Simulation summary

rVV10 predicts that C₂H₃N₅O₂ [P2₁2₁2₁] has a cell parameter along the b axis of 9.297 Å, a c-axis lattice parameter of 14.12 Å, a calculated density of 1.877 g/cc and an average nearest-neighbour interatomic distance of 1.189 Å. Experiment gives it a = 3.607, b = 9.299, c = 14.057 Å (293 K, diffraction, on the paper's own axes).
DFT-HSE06 gives Co₄Ga [I4/m] a DOS within ~0.2 eV of EF of 0.290 states/eV per atom, a degree of spin polarisation around EF of -23.89 % and a maximum local spin moment of 1.767 μ_B.
DFT-HSE06 gives Cs2ZnSi [Cmcm] (-3% biaxial strain in the (001) plane) a d_max from Cs to its first coordination shell of 4.305 Å and a strain component in the direction normal to (001) of 2.798 %.
MACE-MPA-0 (machine-learned potential) predicts that MnHg3Se4 [P-43m] (+1% biaxial strain in the (111) plane) has a mean atomic volume of 30 Å3/atom.
r2SCAN+rVV10 gives VNi₂Te₆ [C2/m] a mean atomic volume of 25 Å3/atom.
r2SCAN+D3(BJ) predicts that Ca₂HgO₃ [Immm] has a calculated Eg^dir of 1.869 eV.
HSE06+D3 gives Be₂Br₃I [Cm] a calculated VBM–CBM gap of 6.1 eV.
DFT-r2SCAN gives Cu₄I₃Cl [P-43m] (-1.5% biaxial strain in the (001) plane) a hole conductivity effective mass (directional harmonic mean) of 0.576 m_0, a strain energy Es of 1.953 meV atom⁻¹ and an average in-plane stress (σxx + σyy)/2 (tensile > 0) of -0.623 GPa.
LDA+U predicts that MgVO2 [C2/m] has a total magnetic moment per atom of 0.0 μB/atom.
DFT-HSE06 predicts that In₆S₂Te₇ [C2/m] has a calculated VBM–CBM gap of 0.0 eV.
DFT-HSE06 gives RbLi2BrCl2 [Immm] (+1.6% uniaxial strain along [010], other dimensions held) an electron band mass of 0.40 m_0.
HSE12s gives KMn₂F₇ [Cmmm] a maximum local spin moment of 3.518 μ_B.
DFT-PBEsol predicts that CoPtNi [P3m1] (+3% biaxial strain in the (11-20) plane) (remark: doubtful) has a strain energy Es of 30.30 meV atom⁻¹.
PBEsol+DMFT gives Zr4TiN5 [R-3m] a largest paramagnetic-state d-shell local moment at long times of 0.094 μ_B, a largest instantaneous d-shell magnetic moment of 1.411 μ_B and a m*/m_band of 1.054.
PBEsol+DMFT predicts that Fe2In3 [P-3m1] has a largest paramagnetic-state d-shell local moment at long times of 1.748 μ_B, a largest instantaneous d-shell magnetic moment of 2.267 μ_B and a m*/m_band of 4.492.
DFT-PBEsol predicts that NaLiTa₂O₆ [R3] (R3 order with 50% unlike pairs) has a mean atomic volume of 12 Å3/atom.